Computed values

We ran RPBE on an atomically thin sheet of RuCoCl6 and found that its work function is 5.89 eV. We ran PBEsol on Ti2Ta3C3Sn2 (P3m1, trigonal) and found that its net magnetic moment is 0.09 μB per atom. We ran SevenNet-0 (machine-learned potential) on MgPb (P4/mmm, tetragonal) (under biaxial strain of +2.4% in the (001) plane) (remark: doubtful: it relaxed to a cell whose proportions differ from the given one's by over 8%; without LO-TO splitting) and found that its highest zone-center phonon frequency is 133 cm⁻¹. When HfPtSe4 (P2/m, monoclinic) (under biaxial strain of +1% in the (100) plane) is calculated with rVV10, the volume is 24.4 Å³ per atom. When Fe2IrPd3Ni2 (Pmmm) is calculated with PBEsol, the density of states within about 0.2 eV of the Fermi level is 0.924 states/eV per atom, the spin polarisation near the Fermi level is -26.89 % and the largest spin moment on one atom is 3.040 μB. When rock salt ZrN (Fm-3m, cubic) is calculated with SCAN, the density of states within about 0.2 eV of the Fermi level is 0.324 states/eV per atom and the mean Fermi velocity is 10.41 10⁵ m/s. We ran vdW-DF-C09 on MgGeO2 (P3m1) and found that its hole mass (harmonic mean over directions) is 2.695 m_e. We ran MACE-MPA-0 (machine-learned potential) on TiVO4 (Cm) (+2% uniaxial strain along [010]) and found that its volume is 12.3 Å³ per atom. When NaGa4 (I4/mmm, tetragonal) (under biaxial strain of -1.2% in the (001) plane) is calculated with MACE-MPA-0 (machine-learned potential), the lowest optical phonon at the zone centre (negative if imaginary) is 41.51 cm⁻¹. When ordered Cs0.5Rb0.5Fe2As2 (Cmmm, orthorhombic) (-3.6% biaxial strain parallel to (100), zero out-of-plane strain) is calculated with LDA, the net magnetic moment is 0.34 μB per atom. We ran MACE-MPA-0 (machine-learned potential) on ordered HfSn0.5Si0.5O4 (I-4m2, tetragonal) and found that its lowest optical phonon at the zone centre (negative if imaginary) is 57.09 cm⁻¹. When double perovskite Ba2NiMoO6 (Fm-3m, cubic) is calculated with HSEsol (remark: not the ground state), the net magnetic moment is 0.20 μB per atom. When Cd2BeS2Se (P3m1, trigonal) is calculated with GLLB-SC, the computed band gap is 2.08 eV. We ran PBE on Hf2NbTiO8 (P-4m2) and found that its formation energy is -3.06 eV per atom. We ran GLLB-SC on ordered Sn0.1Si0.4Ge0.5 (I-4, tetragonal) (uniaxially strained by +1.6% along [001]) and found that its computed band gap is 0.82 eV. When Zr3Se (P6322, hexagonal) is calculated with PBE, the density is 6.213 g/cm³, the mean distance to the nearest neighbour is 2.586 Å, the lattice constant a is 6.115 Å, the lattice constant c is 5.821 Å and the mean distance from the Se site to its 6 nearest neighbours is 2.586 Å. When ordered ReS1.5Te0.5 (P3m1, trigonal) is calculated with PBE+D3(BJ), the formation energy is -0.26 eV per atom. We ran SevenNet-l3i5 (machine-learned potential) on NaAuC2N2 (R-3, rhombohedral) (at 2.5 GPa) and found that its volume is 16.4 Å³ per atom. We ran PBE on an atomically thin sheet of NbSSe (in-plane uniaxial ε = +1.5%, ⊥ shortest lattice translation) (remark: doubtful) and found that its work function is 5.64 eV. We ran PBE on NbRu3O8 (Cmmm, orthorhombic) and found that its lattice constant a is 6.683 Å, its lattice constant b is 6.785 Å, its lattice constant c is 5.822 Å, its density is 6.593 g/cm³, its mean distance to the nearest neighbour is 1.969 Å and its shortest distance from O to its first shell of neighbours is 1.893 Å. We ran PET-OMAD-S (machine-learned potential) on ordered PbS0.25Se0.25Te0.5 (C2/m, monoclinic) and found that its volume is 30.1 Å³ per atom. We ran PBEsol on klockmannite CuSe (P63/mmc) (+2.4% uniaxial strain along [0001]) and found that its volume is 19.9 Å³ per atom. In the lab, unstrained CuSe (P63/mmc) shows a volume of 19.31 Å³/atom (diffraction). When an atomically thin sheet of ordered PbS0.5Se0.5 (in-plane uniaxial ε = +2%, ⊥ shortest lattice translation) is calculated with r2SCAN (remark: doubtful), the electron affinity is 2.77 eV. We ran HSE03 on Li4CuCoO4 (P2/m) and found that its largest spin moment on one atom is 0.901 μB.